crystal & symmetry & system & method & remark & result & observed \\
\hline
Co & Fm$\bar{3}$m & - & DFT-LDA & - & density of states within about 0.2 eV of the Fermi level 1.214 states/eV per atom; mean Fermi velocity 3.541 10⁵ m/s; spin polarisation near the Fermi level -60.70 %; shear modulus (Hill average) 127.9 GPa; Young's modulus (Hill average) 331.9 GPa; elastic constant C11 372.9 GPa & Young's modulus = 199.7 GPa (β (fcc), 298 K), C11 = 225 GPa (298 K); Co (P63/mmc): shear modulus = 75 GPa \\
PtGe$_2$ & Pnnm & - & PET-OMat-S (machine-learned potential) & - & volume 18.2 Å³/atom & volume = 17.39 Å³/atom (diffraction) \\
In$_4$AuSb$_5$ & R3m & - & PET-OMat-S (machine-learned potential) & - & shear modulus (Hill average) 9.26 GPa; Young's modulus (Hill average) 25.79 GPa; elastic constant C11 59.56 GPa; elastic constant C12 31.83 GPa; elastic constant C13 29.80 GPa; elastic constant C33 59.65 GPa & - \\
CuP$_2$VSe$_6$ & C2 & - & DFT-LDA & doubtful: it includes the strain energy of another functional's geometry & formation energy -0.20 eV/atom & - \\
A15 Cr$_3$Pt & - & initial space group Pm-3n & DFT (PBEsol) & - & density of states within about 0.2 eV of the Fermi level 1.481 states/eV per atom & - \\
MnPtGe & P6$_3$/mmc & ferromagnetic & DFT (PBEsol) & - & density of states within about 0.4 eV of the Fermi level 0.613 states/eV per atom; spin polarisation near the Fermi level -23.80 %; largest spin moment on one atom 3.572 μB & - \\
WSSe & P3m1 & - & PBE+D3(BJ) & - & volume 18.6 Å³/atom & - \\
GaTe & - & 2D form, with the lattice vectors of GaSe & revTPSS & doubtful & hole mass (harmonic mean over directions) 0.176 m_e & - \\
VTi$_3$Si$_2$Ge$_2$ & Pm & under biaxial strain of -2.4% in the (010) plane & DFT (r2SCAN) & - & density of states within about 0.2 eV of the Fermi level 0.478 states/eV per atom; energy relative to the unstrained cell 15.05 meV/atom; mean in-plane stress, positive in tension -6.920 GPa & - \\
TaWS$_4$ & - & 2D form & DFT (PBE) & - & work function 5.84 eV & - \\
ZrTi$_3$Si$_8$ & Amm2 & - & DFT (PBE) & - & density of states within about 0.4 eV of the Fermi level 0.290 states/eV per atom & - \\
2H-SiC & - & starting prototype: wurtzite & DFT (PBEsol) & - & calculated band gap 2.15 eV & band gap = 3.33 eV (2H) \\